compound, space group, system, theory, result, measured
AlB2-type titanium diboride, No. 191, +2.25% [1-100]/[11-20] shear strain, SevenNet-0 (machine-learned potential), total energy per atom referenced to zero strain 1.750 meV atom⁻¹; shear stress 2.903 GPa, -
bismuth(III) selenide, No. 159, "(10-10) biaxial strain, ε = +2%", r²SCAN, total energy per atom referenced to zero strain 2.928 meV atom⁻¹; average of the two in-plane principal stresses (tension taken as positive) 0.746 GPa, -
CaPt2AlSn intermetallic, No. 129, +2% uniaxial strain parallel to [110], r²SCAN, calculated energy gap 0.00 eV, -
cadmium mercury oxide Cd2HgO3, No. 12, in the Mg2HgO3 lattice, r²SCAN, mean nearest-neighbour distance 2.209 angstrom; average nearest-neighbor distance at the 6-coordinate Cd site 2.223 angstrom, -
BaB2PbO6, No. 148, -, vdW-DF2, average volume per atom 15.1 Å^3/atom, -
Cu3Au-type Ni3In, -, -, r²SCAN, a 3.699 angstrom; calculated density 9.546 g/cm³; mean nearest-neighbour distance 2.615 angstrom; shortest center-to-vertex distance in the Ni coordination polyhedron 2.615 angstrom; maximum first-shell Ni–neighbour separation r_max 2.615 angstrom, a = 3.75 Å (powder)
MnNi2, C2/m, -, PET-OMat-S (machine-learned potential), incompressibility 314 GPa, -
KNaSr2Cl6, R3, -1.6% biaxial strain in the (10-10) plane, LDA, calculated energy gap 5.10 eV, -
ordered W0.75Mo0.25Se0.5Te1.5, No. 156, -, r2SCAN+rVV10, a 3.479 angstrom; c-axis length 27.97 angstrom; calculated density 8.897 g/cm³; mean nearest-neighbour distance 2.679 angstrom, -
half-Heusler TiNiGe, No. 216, +1.6% uniaxial strain parallel to [111], HLE16, hole effective mass m_h* harmonically averaged over directions 1.075 m_e, -
HfNb3In2, P1, -, HSE12+SOC, calculated energy gap 0.00 eV, -
B2 PdCu, Pm-3m, -, GW (G₀W₀@PBEsol), electronic density of states near the Fermi level (within about 0.2 eV) 1.126 states/eV per atom; Fermi-surface average of v_F 2.755 10⁵ m/s, -
cesium rubidium nickel chloride CsRbNiCl5, No. 44, -, PBEsol+DMFT, calculated energy gap 0.54 eV, -
Ba2Pt4GeSb3, P-4m2, -, r²SCAN, average volume per atom 23.5 Å^3/atom, -
La4CuAg2Ga, R-3m, -, SevenNet-l3i5 (machine-learned potential), ΔE_f -0.31 eV atom⁻¹, -
La2AsTe, No. 194, -, MACE-MPA-0 (machine-learned potential), polycrystalline shear modulus in the Voigt-Reuss-Hill approximation 30.31 GPa; Young's modulus (Voigt–Reuss–Hill average) 76.76 GPa; c11 85.51 GPa; c12 34.67 GPa; c13 40.76 GPa; c33 90.13 GPa, -